Crystal; Symmetry; Case; Method; Result; observed
H2NiO2; P-3m1; +1.5% isotropic strain within the (0001) plane; LDA+U; computed energy band gap 2.76 eV; unstrained H2NiO2 (P-3m1): band gap 3.5 eV (powder, UV-Vis diffuse reflectance edge)
GeH2Mg2O5; Imm2; -; MACE-MPA-0 (machine-learned potential); formation energy per atom -2.08 eV atom⁻¹; -